Simulation summary

MACE-MPA-0 (machine-learned potential) run on GaBAsSb (#25) (remark: doubtful: it relaxed to a cell whose proportions differ from the given one's by over 8%) finished: Hill shear modulus = 29.62 GPa, modulus of elasticity (Hill average) = 78.16 GPa
EAM (force field) run on Fe2PtPd3Ni2 (#25) finished: Hill shear modulus = 54.56 GPa, modulus of elasticity (Hill average) = 147.5 GPa
GFN1-xTB (tight binding) run on wurtzite InN (#186) finished: Hill shear modulus = 28.54 GPa, modulus of elasticity (Hill average) = 76.19 GPa, elastic constant C11 = 118.6 GPa, elastic constant C12 = 56.93 GPa, elastic constant C13 = 52.32 GPa, elastic constant C33 = 130.7 GPa; vs observed: C12 104 GPa (298 K); InN (P63mc): C11 225 GPa (film, grazing-incidence inelastic x-ray scattering), C13 108 GPa (film, grazing-incidence inelastic x-ray scattering), C33 265 GPa (film, grazing-incidence inelastic x-ray scattering)
GFN1-xTB (tight binding) run on zinc-blende AlP finished: Hill shear modulus = 37.88 GPa, modulus of elasticity (Hill average) = 96.22 GPa, elastic constant C11 = 103.1 GPa, elastic constant C12 = 53.09 GPa, elastic constant C44 = 50.02 GPa, ν_VRH = 0.270
PET-OMat-S (machine-learned potential) run on Sn2CSi5 (Cmm2) finished: Hill shear modulus = 43.49 GPa, modulus of elasticity (Hill average) = 110.7 GPa
PET-MAD-S 1.6+D3(BJ) (machine-learned potential) run on GaAlAsSb (#160) finished: Hill shear modulus = 33.86 GPa, modulus of elasticity (Hill average) = 85.66 GPa, elastic constant C11 = 111.2 GPa, elastic constant C12 = 38.35 GPa, elastic constant C13 = 30.66 GPa, elastic constant C33 = 124.3 GPa
r2SCAN run on c-Si finished: Hill shear modulus = 68.89 GPa, modulus of elasticity (Hill average) = 167.4 GPa, elastic constant C11 = 168.7 GPa, elastic constant C12 = 62.46 GPa, elastic constant C44 = 81.96 GPa; vs observed: shear modulus 66.2 GPa, Young's modulus 160 GPa (diamond), C11 165.7 GPa (cubic, single crystal), C12 64 GPa (cubic, single crystal, 298 K), C44 79.6 GPa (diamond, single crystal, pure)
MACE-MPA-0 (machine-learned potential) run on rock-salt LiCl finished: Hill shear modulus = 21.77 GPa, modulus of elasticity (Hill average) = 55.27 GPa, elastic constant C11 = 61.72 GPa, elastic constant C12 = 29.07 GPa, elastic constant C44 = 26.40 GPa, ν_VRH = 0.269; vs observed: shear modulus 19.26 GPa (rock salt, 295 K, Hill average of single-crystal constants, ultrasonic pulse), Young's modulus 47.97 GPa (NaCl structure, polycrystal, 298 K, Voigt-Reuss-Hill average of single-crystal constants, from single-crystal elastic constants), C11 49.4 GPa (300 K), C12 22.8 GPa (NaCl structure, single crystal, 298 K, adiabatic, ultrasonic), C44 24.6 GPa (single crystal, 300 K), Poisson's ratio 0.244 (single crystal, 300 K)